Computed values

r2SCAN run on BeCu2GeSe4 in I-42m, (102)-oriented surface finished: E_surf = 0.47 J m⁻²
r2SCAN+rVV10 run on GaZnPt2 in P4/mmm finished: formation energy from the elements = -0.62 eV/atom
r2SCAN run on CuPr2Si2 in C2/m, (112)-oriented surface finished: E_surf = 1.05 J m⁻²
PBE0 run on thortveitite-type Ca2As2O7 finished: average volume per atom = 14.5 Å^3/atom
r2SCANh run on ordered In0.5Al0.5N in Pna2_1 finished: formation energy from the elements = -0.86 eV/atom
r2SCAN run on Pt2Dy6O in P2_1/c finished: modulus of rigidity = 26 GPa, Young's modulus of elasticity = 69 GPa
phonons alone in r2SCAN, at 300 K run on HfMgB4 in P6/mmm finished: mean free path of conduction electrons at 300 K with the r2SCAN meta-GGA = 28.3 nm
r2SCAN run on AlKTe2 in I4/mcm finished: compression modulus = 21 GPa
r2SCAN run on B2 ZnDy, (100)-oriented surface finished: E_surf = 1.40 J m⁻²
r2SCAN run on AuCu3-type In3Y finished: logarithmic moment ω_log of the Eliashberg spectral function at the r2SCAN level = 11.2 meV, clean-limit London penetration depth (r2SCAN) = 37 nm, r2SCAN superconducting coherence length in the clean limit = 826 nm, λ⟨ω²⟩ (r2SCAN) = 89 meV²
r2SCAN run on CsPrTa2O7 in P4/mmm, (001) surface finished: E_surf = 0.28 J m⁻²
r2SCAN run on Cu3AsS4 in I-42m finished: average volume per atom = 18.1 Å^3/atom [experiment: Cu3AsS4 (Pmn21): volume = 18.37 Å³/atom (diffraction)]